Computed values

DFT-r2SCAN predicts that Na4PuO5 [I4/m] has a volume of 12.8 Å³ per atom.

DFT-r2SCAN predicts that Ce2ONS [P3m1] has a volume of 18.3 Å³ per atom.

DFT-r2SCAN predicts that Ni3Zn2 [R-3m] has a volume of 11.4 Å³ per atom.

DFT-r2SCAN gives B1 Pd4 [#141] a volume of 13.7 Å³ per atom.

DFT-r2SCAN gives PuMgSnH [P4/nmm] a volume of 19.9 Å³ per atom.

r²SCAN+U gives Fr1 H1 Mn1 O10 P3 [#5] a volume of 14.8 Å³ per atom.

r²SCAN+rVV10 gives C8H8Br2N2O3 [#9] a volume of 10.8 Å³ per atom. Measurements on it find a volume of 11.42 Å³/atom (173 K, diffraction).

DFT-r2SCAN predicts that Co2NiRh [I-4m2] has a volume of 11.7 Å³ per atom.

r²SCAN+rVV10 gives C12H10ClN3O4 [#2] a volume of 9.8 Å³ per atom.

r²SCAN+rVV10 gives Ge1 Mn1 Se5 Sr2 [#36] a volume of 25.8 Å³ per atom.

r²SCAN+rVV10 gives Ag1 Cu1 Sc1 Se3 [#63] a volume of 20.3 Å³ per atom.

DFT-r2SCAN gives Co2 Pt9 Zn1 [#123] a volume of 14.6 Å³ per atom.

DFT-r2SCAN predicts that Pt2 Ta1 [#139] has a volume of 16.1 Å³ per atom. Measurements on Pt2 Ta1 (Cmcm) find a volume of 15.90 Å³/atom (diffraction).

DFT-r2SCAN gives RhPTe [P213] a volume of 18.6 Å³ per atom.

DFT-r2SCAN gives Au2 Gd1 Zn3 [#191] a volume of 18.1 Å³ per atom.

r²SCAN+rVV10 gives Gd1 I6 K3 [#5] a volume of 46.4 Å³ per atom.

DFT-r2SCAN predicts that Al5 Pb1 Ra5 [#187] has a volume of 36.4 Å³ per atom.

DFT-r2SCAN gives Ge2 Pd6 Pt1 [#166] a volume of 15.4 Å³ per atom.

DFT-r2SCAN gives ordered LiTiPtGa0.5Al0.5 [#115] a volume of 14.2 Å³ per atom.

DFT-r2SCAN predicts that C2 Hf4 P1 Zn1 [#187] has a volume of 15.8 Å³ per atom.

r²SCAN+rVV10 gives KTmSe2 [R-3m] a volume of 27.6 Å³ per atom.

r²SCAN+rVV10 gives Ga2 Sn1 Te1 [#122] a volume of 29.5 Å³ per atom.

r²SCAN+U gives Ag1 Cl5 K1 Pu1 [#15] a volume of 31.6 Å³ per atom.

DFT-r2SCAN predicts that Ni1 Zn2 [#62] has a volume of 12.3 Å³ per atom.